Calculated properties

## triclinic Ag$_2$Sn$_3$GeAs$_6$ (P1, no. 1)
r²SCAN results
calculated density: 5.657 g/cm^3
⟨d$_{NN}$⟩: 2.528 Å
a-axis length: 7.304 Å
cell parameter along the b axis: 7.328 Å
c-axis lattice parameter: 7.328 Å
mean bond length between the Ge site and its 4 nearest neighbours: 2.484 Å

## Sr3In2SnGe (Imm2)
BEEF-vdW results
remark: doubtful: it includes the strain energy of another functional's geometry
formation enthalpy: -0.50 eV/atom

## gamma-TiAl (P4/mmm), +1.5% uniaxial strain along [110]
PBEsol results
density of electronic states g(E) within roughly 0.2 eV on either side of the Fermi level: 0.928 states/eV per atom
average v$_F$: 3.604 10⁵ m/s
strain energy per atom: 1.259 meV atom⁻¹
uniaxial normal stress (compression negative): 1.873 GPa

## Au2AlBO4 (I-4)
SevenNet-l3i5 (machine-learned potential) results
V/N: 11.4 A^3/atom

## orthorhombic LaLuP$_2$ (Imma, no. 74)
PBEsol results
formation enthalpy: -1.52 eV/atom

## orthorhombic TiGeO$_4$ (Cmmm, no. 65)
rigid-ion Morse (force field) results
V/N: 9.9 A^3/atom

## cubic Ti$_3$Ni (Pm$\bar{3}$n, no. 223)
OFR2 results
formation enthalpy: -0.19 eV/atom

## tetragonal TaTiVMo$_5$ (I4mm, no. 107)
HSE06 results
V/N: 15.3 A^3/atom

## NpI3, sheet
EV93 results
EA: 3.88 eV

## tetragonal InGa$_2$Al$_2$P$_5$ (I$\bar{4}$m2, no. 119), (001) in-plane biaxial strain of -3%
PBEsol results
lattice strain perpendicular to the (001) planes: 2.912 %

## monoclinic RbUO$_3$Cl (P2$_1$/m, no. 11)
PBEsol results
V/N: 20.7 A^3/atom
experiment: volume = 20.88 Å³/atom (296 K, diffraction)

## orthorhombic Cd$_3$Hg$_2$S$_4$Te (Imm2, no. 44)
Stillinger-Weber (force field) results
incompressibility: 59 GPa